First-principles data

Crystal, Space group, System, Functional, Remark, Result, measured
Cd5HgSe3Te3, P3m1, -, r2SCAN meta-GGA, -, volume 32.1 Å3/atom, -
In4GaN2Sb3, R3m, -, MS0, doubtful, density of states within about 0.2 eV of the Fermi energy 0.197 states/eV per atom, -
copper selenite (CuSeO3), #2, -, r²SCAN+D3(BJ), not the ground state, magnetization M 0.20 μB per atom, "CuSeO3 (Pnma): saturation moment per atom = 0.16 μB (powder, SQUID magnetometry in 1 T)"
Ga5PAs3Sb, #160, "+2.25% strain along the [11-20] axis, no transverse cell relaxation", r2SCAN meta-GGA, without LO-TO splitting, highest optical phonon frequency at Γ 352 cm⁻¹, -
CsRbKAt3, C2/m, -, PET-MAD-S 1.6 (machine-learned potential), -, bulk modulus 7 GPa, -
AgAlSnTe2S2, #5, -, DFT-LDA, doubtful: it includes the strain energy of another functional's geometry, alloy formation enthalpy from the I-4 parent compounds AgAlSnTe4 and AgAlSnS4 20.52 meV atom⁻¹, -
Ti3MoIr2, #65, "biaxially strained by +1% in the (001) plane, cell otherwise fixed", HISS, -, theoretical VBM–CBM gap 0.00 eV, -
ScTiN, P-6m2, on the lattice of ScZrN, PET-OMat-S (machine-learned potential), -, frequency of the lowest Γ-point optical mode (negative values denote imaginary frequencies) 43.65 cm⁻¹, -
orthorhombic tridymite (SiO2), C2221, -, AM05, -, theoretical direct band gap 5.795 eV, "SiO2 (P42/mnm): optical gap = 8.75 eV (single crystal, 290 K, optical absorption threshold)"
RbKPdC2, P3m1, -, HSE06 hybrid DFT, without LO-TO splitting, highest optical phonon frequency at Γ 1913 cm⁻¹, "RbKPdC2 (alloy, P-3m1): highest zone-centre phonon = 1842 cm⁻¹ (Raman)"
Mg2AgGaTe4, #121, +3% [001] uniaxial strain, DFT (PBEsol), -, volume 31.8 Å3/atom, -
RaSrPd2O6, #156, -, r2SCAN meta-GGA, doubtful, direction-averaged hole mass mh (harmonic mean) 2.926 m₀, -